First-principles data

* MnHfSi (P6₃/mmc, no. 194), lattice fixed to that of BeHfSi: r2SCAN+rVV10 magnetic moment per atom 0.58 μB/atom
* Ti₂SSe₃, free-standing 2D crystal: GGA-PBE electron work function 5.41 eV
* PbSiGe₂ (P3m1, no. 156), lattice fixed to that of SnSiGe₂: GGA-PBEsol N(E) within ~0.4 eV of EF 0.158 states/eV per atom
* SnZnS₂ (P-6m2, no. 187): DFT-LDA computed band gap 0.20 eV
* Tb₂Co₃Si₅ (C2/c, no. 15): GGA-PBE atomic volume 14.9 Å3/atom; vs expt.: volume 14.81 Å³/atom (diffraction)
* W₃MoTe₈ (P-6m2, no. 187), under biaxial strain of +3% in the (0001) plane, other dimensions fixed: DFT-LDA computed band gap 0.47 eV
* K₂ClBr (R-3m, no. 166), +1% (0001) biaxial strain: HSE06@PBE computed band gap 5.71 eV
* CdCoO₂ (P4/mmm, no. 123): CHGNet 0.3.0 (machine-learned potential) (remark: not the ground state; without LO-TO splitting) top zone-centre optical mode 400 1/cm
* GeSi₃C₃Sn (P3m1, no. 156): PET-OMat-S (machine-learned potential) atomic volume 14.2 Å3/atom
* PtSn4 (Ccce), +3% uniaxial strain along [001]: GGA-PBE computed band gap 0.00 eV; vs expt.: unstrained PtSn4 (orthorhombic PtSn4 type, Ccce): band gap 0 eV (metallic, no gap)
* rock-salt LaP (Fm-3m), -3% biaxial strain in the (001) plane: r²SCAN (remark: doubtful) N(E) within ~0.2 eV of EF 0.085 states/eV per atom
* La₂YTi₃O₉ (P-3m1, no. 164), under an applied pressure of 2 GPa: PET-OMat-S (machine-learned potential) atomic volume 12.1 Å3/atom